compound; space group; functional; average volume per atom [Å^3/atom]; expt.
lithium magnesium platinum antimonide (LiMgPt₂Sb₂); P-4m2; DFT (PBEsol); 19.9; -
Pb(BH4)2; P-3m1; DFT (r2SCAN); 10.9; -
bismuth zirconium chloride (BiZrCl₆); I4/m; r2SCAN+D4; 28.6; -
LiMgHfH5; R3m; DFT (r2SCAN); 9.3; -
Cs2SnP2; C2/c; r2SCAN+rVV10; 36.3; -
MgCuAl2; Cmcm; DFT (PBEsol); 16.2; volume 16.55 Å³/atom (diffraction)
lithium indium fluoride (LiIn₄F₅); I4/m; DFT (r2SCAN); 16.7; -
Ag₂PbGeS₄; Ama2; hybrid DFT (HSE06); 23.4; -